Crystal  Symmetry  System  Theory  Remark  Result  experiment
ordered In0.5Al0.5N  #156  +0.5% equibiaxial strain in (0001)  PBE  -  volume 13.3 Å³/atom  -
TiSi5N8  #6  -  PBEsol  -  formation energy -1.24 eV/atom  -
NbAl  P4/mmm  -  PBEsol  -  formation energy -0.28 eV/atom  -
ruthenia (RuO2)  #136  +2.4% equibiaxial strain in (001)  r2SCAN  doubtful  energy relative to the unstrained cell 14.92 meV/atom  -
LaBiAl2O6  #155  under +1.12% shear between [1-100] and [0001]  PBEsol  -  shortest distance from Al to its first shell of neighbours 1.894 Å; longest distance from Al to its first shell of neighbours 1.917 Å  -
CoAgCu6  #123  -3% equibiaxial strain in (001), other strain components zero  EAM (force field)  -  energy relative to the unstrained cell 18.46 meV/atom; mean in-plane stress, positive in tension -8.495 GPa  -
Cu2Cl3  R-3c  -  revPBE  -  magnetic moment 0.04 μB/atom  -
MoSSe  -  sheet, +1% biaxial strain in its plane  vdW-DF-cx  without LO-TO splitting  highest zone-center phonon 432 cm-1  -
CoRuGeSi  #31  -  PBE  -  density of states within about 0.2 eV of the Fermi level 0.548 states/eV per atom; spin polarisation near the Fermi level -13.43 %; largest spin moment on one atom 0.476 μB  -
BaCaTi2O6  #38  -1% equibiaxial strain in (001)  r2SCAN  -  longest distance from Ba to its first shell of neighbours 2.888 Å; strain normal to the (001) plane 0.662 %  -
Tl2Ba2CuO6  Cmce  -  PBE+D3  -  volume 16.6 Å³/atom  volume 15.87 Å³/atom (diffraction)
Al3As2Sb  P3m1  -  PBE  -  formation energy -0.35 eV/atom  -